Computed values

Compound	Symmetry	Case	Theory	Result	lab value
Ta2NbC3	P-3m1	-	PBEsol	lattice constant a 3.143 Å; lattice constant c 7.691 Å; density 12.39 g/cm³; mean distance to the nearest neighbour 2.216 Å; shortest distance between two atoms 2.211 Å	-
antifluorite Na2Se	Fm-3m	K substituting for Na, 1 in 32	PBE	lattice constant a 6.876 Å; mean distance from the doped site to its 4 nearest neighbours 3.120 Å; change in volume per atom 1.447 %	-
VGaGe2	P3m1, No. 156	-	PBEsol	lattice constant a 4.108 Å; lattice constant c 10.41 Å; density 5.806 g/cm³; mean distance to the nearest neighbour 2.508 Å; shortest distance between two atoms 2.449 Å	-
InGa5N6	R3, No. 146	Zn_Ga (site 2 of 3), dopant: Zn, 10%	r2SCAN	lattice constant a 5.620 Å; lattice constant c 15.93 Å; mean distance from the doped site to its 4 nearest neighbours 2.011 Å; change in volume per atom 0.301 %	-
wurtzite cadmium selenide	P6_3mc, No. 186	-	PBEsol	lattice constant a 4.302 Å; lattice constant c 7.021 Å; density 5.648 g/cm³; mean distance to the nearest neighbour 2.633 Å; shortest distance between two atoms 2.633 Å	a = 4.299, c = 7.01 Å (hexagonal), density 5760 kg/m³
In4NPAs2	P1, No. 1	-	PBE	lattice constant a 4.126 Å; lattice constant b 7.153 Å; lattice constant c 7.181 Å	-
HfZrS2Se2	P-3m1, No. 164	-	PBE+D3(BJ)	lattice constant a 3.677 Å; lattice constant c 11.77 Å	-
HfZrTiN3	P3m1	-	PBEsol	lattice constant a 3.137 Å; lattice constant c 7.639 Å	-
cuprite (cuprous oxide)	-	F_O, 1 out of 8	PBE	lattice constant a 4.345 Å; mean distance from the doped site to its 4 nearest neighbours 2.043 Å; change in volume per atom 3.266 %	-
Zr3PtS4Te4	Pm	Cl substituting for S (site 1 of 4), 1 in 8	r2SCAN+D3(BJ)	lattice constant a 6.501 Å; lattice constant b 3.801 Å; lattice constant c 12.72 Å; mean distance from the doped site to its 3 nearest neighbours 2.894 Å; change in volume per atom 0.215 %	-
hafnium indium carbide MAX phase	-	-	PBE	lattice constant a 3.327 Å; lattice constant c 14.89 Å	a = 3.308 Å (powder, X-ray diffraction)
VNbTaN3	R3, No. 146	-	r2SCAN	lattice constant a 5.005 Å; lattice constant c 8.419 Å	-
ZrHf6C4N3	R3m, No. 160	-	PBEsol	lattice constant a 3.237 Å; lattice constant c 55.34 Å	-
Mg2GeSiO6	R3, No. 146	Bi_Ge, 1 out of 4	PBE	lattice constant a 4.992 Å; lattice constant c 13.75 Å; mean distance from the doped site to its 6 nearest neighbours 2.209 Å; change in volume per atom 3.636 %	-
Ge3Si3N8	P-6	O substituting for N (next to 3 Si), 1 in 16	PBE	lattice constant a 7.985 Å; lattice constant c 3.032 Å; mean distance from the doped site to its 3 nearest neighbours 1.834 Å; change in volume per atom 1.956 %	-
Li4AgCl5	I4/mmm	-	PBE	lattice constant a 3.743 Å; lattice constant c 26.56 Å	-
AlGaNi2	Fm-3m, No. 225	Pb_Al, 1 out of 8	r2SCAN	lattice constant a 5.794 Å; mean distance from the doped site to its 8 nearest neighbours 2.609 Å; change in volume per atom 3.119 %	-
TiZrN2	P4/mmm, No. 123	with +1.5% equibiaxial strain applied parallel to (001)	PBEsol	lattice constant a 3.167 Å; lattice constant c 4.377 Å	-
lanthanum copper oxysulfide	P4/nmm, No. 129	-	PBE	lattice constant a 3.995 Å; lattice constant c 8.556 Å	a = 4, c = 8.53 Å
diamond cubic silicon	Fd-3m, No. 227	As_Si, 1 out of 32	PBE	lattice constant a 5.469 Å; mean distance from the doped site to its 4 nearest neighbours 2.443 Å; change in volume per atom 0.032 %	-
Ti2CN	Pmmn, No. 59	S_N, 1 out of 8	r2SCAN	lattice constant a 3.060 Å; lattice constant b 4.316 Å; lattice constant c 6.148 Å; mean distance from the doped site to its 6 nearest neighbours 2.323 Å; change in volume per atom 3.629 %	-
Ga2AsN	P-4m2, No. 115	Se_N, 1 out of 8	PBEsol	lattice constant a 3.669 Å; lattice constant c 5.102 Å; mean distance from the doped site to its 4 nearest neighbours 2.585 Å; change in volume per atom 4.651 %	-
Ga3InAs2Sb2	Amm2, No. 38	-	PBE	lattice constant a 4.302 Å; lattice constant b 8.631 Å; lattice constant c 12.21 Å	-
rhombohedral antimony triiodide	-	Zn_Sb, dopant: Zn, 12.5%	r2SCAN+D3(BJ)	lattice constant a 7.354 Å; lattice constant c 20.76 Å; mean distance from the doped site to its 6 nearest neighbours 2.855 Å; change in volume per atom -2.680 %	-
Ru5Pt3	C2	Au substituting for Pt (site 1 of 2), 16.7% Au	PBEsol	lattice constant a 9.180 Å; lattice constant b 4.714 Å; lattice constant c 5.464 Å; mean distance from the doped site to its 12 nearest neighbours 2.749 Å; change in volume per atom 0.825 %	-
SnSrF4	R-3m, No. 166	S_F (next to 3 Sn and 1 Sr), 1 out of 16	PBEsol	lattice constant a 4.188 Å; lattice constant c 19.84 Å; mean distance from the doped site to its 4 nearest neighbours 2.681 Å; change in volume per atom 4.392 %	-
GaIn3P4	R3m, No. 160	Se_P (site 2 of 4), dopant: Se, 25%	r2SCAN	lattice constant a 4.251 Å; lattice constant c 39.81 Å; mean distance from the doped site to its 4 nearest neighbours 2.589 Å; change in volume per atom 6.679 %	-
tungsten disulfide	-	Mo_W in a sheet, 1 out of 12	PBE	lattice constant a 3.187 Å; height between the outermost atoms 3.143 Å; mean distance from the doped site to its 6 nearest neighbours 2.420 Å; change in area per atom 0.005 %	-
NiAs-type zirconium monotelluride	-	-	PBEsol	lattice constant a 3.698 Å; lattice constant c 7.857 Å	a = 3.953, c = 6.647 Å (NiAs type, 298 K)
4H-PbI2	P63mc	-	r2SCAN+D3(BJ)	lattice constant a 4.582 Å; lattice constant c 14.20 Å; density 5.929 g/cm³; mean distance to the nearest neighbour 3.242 Å; mean spacing of the layers 7.101 Å	a = 4.56, c = 13.96 Å (4H); PbI2 (P-3m1): density 6.16 g/cm³ (specific gravity)
YSc2Al2N5	C2/m	-	PBE	lattice constant a 10.38 Å; lattice constant b 3.113 Å; lattice constant c 7.732 Å; density 4.549 g/cm³; mean distance to the nearest neighbour 2.143 Å; mean distance from Y to its 6 nearest neighbours 2.338 Å	-
zirconium trichloride	P6_3/mcm, No. 193	Ti_Zr, dopant: Ti, 25%	PBE+D3(BJ)	lattice constant a 6.305 Å; lattice constant c 5.948 Å; mean distance from the doped site to its 6 nearest neighbours 2.462 Å; change in volume per atom -1.804 %	-